First-principles data

According to PET-MAD-S 1.6 (machine-learned potential), In5P2As3 (Imm2) (+1% biaxial strain in the (010) plane) has a lowest optical-branch frequency at the BZ center (negative for an imaginary mode) of 45.85 cm⁻¹.
At the PBE level, Co2FeWP2 (Pmc21) ((001) in-plane biaxial strain of -1.5%) (remark: doubtful) shows an E(ε) − E(0) of 6.166 meV per atom.
At the PBEsol level, Zr2ScZn (Pmm2) (external pressure of 6 GPa) shows a volume of 19 Å3/atom.
According to PBE, Ge2N2O (Cmc21) has an enthalpy of formation of -0.5 eV per atom.
According to MACE-MPA-0 (machine-learned potential), AuSbTe2 (R-3m) (remark: without LO-TO splitting) has a top zone-centre optical mode of 121 cm⁻¹.
At the PET-MAD-S 1.6 (machine-learned potential) level, ScLa3C (Pm-3m) shows an enthalpy of formation of 0.0 eV per atom.
At the HSE06@PBE level, Ga2Al2P3As (Amm2) shows a calculated min. direct gap of 2.168 eV.
At the r2SCAN level, In3Sc2YN6 (Cm) shows a CBM effective mass of 0.17 m₀.
According to r2SCAN, anduoite (RuAs2) (+3% (001) biaxial strain, out-of-plane dimension fixed) has a calculated min. direct gap of 0.885 eV.
According to PBEsol, NbTaTiC3 (I4mm) has a volume of 11 Å3/atom.
At the r2SCAN+rVV10 level, Nb2ZrMoO8 (Pmm2) (+3% uniaxial strain along [010]) shows a maximum local spin moment of 0.000 μ_B.
According to PBE+D3(BJ), WMoS3Te (P3m1) (-1.5% biaxial strain in the (0001) plane) has a volume of 18 Å3/atom.
At the HSE06@PBE level, ZrGeO4 (P-4m2) (same cell size and shape as ZrHfO4) shows a calculated band gap of 1.5 eV.
According to LDA, SnSi2O6 (C2) (-2% uniaxial strain along [100]) has a cell length a of 8.854 Å, a unit-cell parameter b of 4.791 Å, a c of 5.650 Å, a mass per unit volume of 3.754 g/cm^3, a nearest-neighbor distance averaged over all atoms of 1.655 Å and a minimum first-shell coordination distance d_min of Si of 1.615 Å.
Experiment gives SrTiO3 (Pm-3m) an electron mass of 1.5 mₑ (a cyclotron mass, at a low temperature, by quantum oscillations, on electron-doped single crystals). At the optB88-vdW level, cubic SrTiO3 (Pm-3m) shows a CBM effective mass of 0.57 m₀.
According to PW91, In4Cu3Au (P2/m) has a volume of 20 Å3/atom.